Calculated properties

compound	symmetry	case	theory	remark	result	experimental value
rhombohedral BiFeO<sub>3</sub>	-	-3% biaxial (0001) strain at constant perpendicular cell length	SCAN+rVV10	-	largest local spin magnetic moment μ<sub>spin</sub> 3.926 μB; E<sub>strain</sub> 30.62 meV per atom; average in-plane normal stress (+ tensile, − compressive) -13.65 GPa	BiFeO3 (R3c): ordered moment 3.9 μB (for Fe, give or take 0.2, including the spin that spreads onto neighbouring oxygen, at 5 K, by inelastic neutron scattering, on a single crystal)
Rb2CdF2I2	I4/mmm	-0.5% biaxial strain in the (001) plane	SOGGA	-	lowest optical phonon frequency at Γ (imaginary shown as negative) 36.15 cm-1; mean clamped-ion dielectric constant 3.456; isotropically averaged refractive index n(λ → ∞) 1.859; birefringence Δn (n<sub>e</sub> − n<sub>o</sub>) 0.150	-
Li<sub>2</sub>ZrCl<sub>6</sub>	#148	-	HSE12s	-	calculated energy band gap 5.14 eV	-
Mg<sub>3</sub>PCl<sub>3</sub>	#6	-	HSE06	-	ΔH<sub>f</sub> -1.46 eV atom⁻¹	-
YInSSe	#160	-	HSE06	-	calculated energy band gap 1.20 eV	-
CaAgSeI	#166	-	HSE06+D3	-	calculated density 4.964 g/cm³; mean nearest-neighbor separation 2.887 Å; lattice parameter a 4.373 Å; unit cell dimension c 42.87 Å; average Se-site bond length (7 nearest neighbors) 2.845 Å	-
Li<sub>3</sub>AsO<sub>4</sub>	#121	-	PBEsol	-	lowest optical phonon frequency at Γ (imaginary shown as negative) 243.9 cm-1; mean clamped-ion dielectric constant 2.848; isotropically averaged refractive index n(λ → ∞) 1.688; birefringence Δn (n<sub>e</sub> − n<sub>o</sub>) 0.011	-
Ti<sub>2</sub>HfCN<sub>2</sub>	#139	-	PET-OMAD-S (machine-learned potential)	-	cell volume per atom 10.4 Å³ per atom	-
YNiSb	F-43m	-	LDA	-	ΔH<sub>f</sub> -1.00 eV atom⁻¹	-
Sc<sub>2</sub>GaAl	#225	-	PBEsol	-	lowest optical phonon frequency at Γ (imaginary shown as negative) 184.5 cm-1	-
Nb3MoSi2Ge2	Pmm2	-	PBEsol	-	cell volume per atom 15.9 Å³ per atom	-
SrZnInSi2	Imm2	-	PBEsol	-	lowest optical phonon frequency at Γ (imaginary shown as negative) 70.35 cm-1; e-ph coupling constant 0.502; electron mean free path λ (300 K) 9.315 nm	-
Mg<sub>3</sub>Sc<sub>3</sub>Rh<sub>2</sub>	#189	-	r2SCAN+rVV10	-	calculated energy band gap 0.00 eV	-
SnGe<sub>5</sub>C<sub>2</sub>	#35	-	PBEsol	without LO-TO splitting	highest Γ-point phonon frequency 531 cm-1	-
TiTaSi	#139	-	PBEsol	doubtful: it relaxed to a cell whose proportions differ from the given one's by over 8%	DOS near E<sub>F</sub> (about ±0.4 eV) 0.600 states/eV per atom; highest phonon frequency at q = 0 for the cell used in the calculation 386.5 cm-1	-
HgPb<sub>2</sub>Cl<sub>4</sub>	#12	-	DD-RSH-CAM	-	calculated energy band gap 3.39 eV	-
hexagonal GaS	-	shear strain of +3.6% between the [1-100] and [0001] directions	rVV10	-	E<sub>strain</sub> 0.920 meV per atom; shear stress 0.352 GPa	-
LiPdAl<sub>2</sub>	#225	-	r2SCAN	-	room-temperature resistivity 5.8 micro-ohm cm	-
In<sub>5</sub>Ga<sub>3</sub>P<sub>8</sub>	#160	-	r2SCAN	-	ΔH<sub>f</sub> -0.39 eV atom⁻¹	-
Ta<sub>4</sub>N<sub>3</sub>	#139	uniaxial strain ε = +1.6% along [001]	r2SCAN	-	mean lateral strain ε<sub>lat</sub> -0.325 %	-
NaLaGeO<sub>4</sub>	#129	-	PET-OMat-S (machine-learned potential)	-	B<sub>0</sub> 116 GPa	-
Cd2HgZnTe4	P3m1	-	HISS	-	C<sub>13</sub> 28.24 GPa; C<sub>33</sub> 85.05 GPa; C<sub>44</sub> 15.16 GPa; Poisson's ratio (Voigt–Reuss–Hill average) 0.325; longitudinal sound speed in the polycrystalline material 3.307 km/s; isotropic aggregate V<sub>S</sub> 1.685 km/s	-
CuSn<sub>2</sub>	#225	-	WC	doubtful	DOS near E<sub>F</sub> (about ±0.2 eV) 0.501 states/eV per atom; mean Fermi velocity ⟨v<sub>F</sub>⟩ 10.74 10⁵ m/s	-
BaLa	P-6m2	-	GAM	-	ΔH<sub>f</sub> 0.17 eV atom⁻¹	-
HfZrCo4	F-43m	-	MACE-MPA-0 (machine-learned potential)	-	cell volume per atom 13.7 Å³ per atom	-
Sc<sub>2</sub>Ru<sub>3</sub>Sn	#12	-	PET-OMat-S (machine-learned potential)	-	cell volume per atom 16.6 Å³ per atom	-
Li4Ag3AuS4	C2/m	-	rev-vdW-DF2	doubtful: it includes the strain energy of another functional's geometry	ΔE<sub>mix</sub> vs. Cmme LiAgS and Cmme LiAuS -4.522 meV per atom	-
SnSiGe<sub>2</sub>	#42	(010) in-plane biaxial strain of +4.5%	r2SCAN	-	lattice parameter a 4.318 Å; b 9.527 Å; unit cell dimension c 10.75 Å; calculated density 4.387 g/cm³; mean nearest-neighbor separation 2.503 Å; shortest Si–neighbor distance in the first coordination shell 2.457 Å	-
SrMgLa<sub>2</sub>	#25	lattice fixed to that of CaMgLa<sub>2</sub>	HSE06	-	DOS near E<sub>F</sub> (about ±0.2 eV) 0.953 states/eV per atom; mean Fermi velocity ⟨v<sub>F</sub>⟩ 3.054 10⁵ m/s	-
BaCu2S2	P-3m1	-	PBEsol	without LO-TO splitting	highest Γ-point phonon frequency 310 cm-1	-
HgMgZnS<sub>2</sub>Se	#6	-	r2SCANh	-	calculated energy band gap 1.36 eV	-
MgGaPd2	Fm-3m	-	SevenNet-0 (machine-learned potential)	-	cell volume per atom 15.4 Å³ per atom	-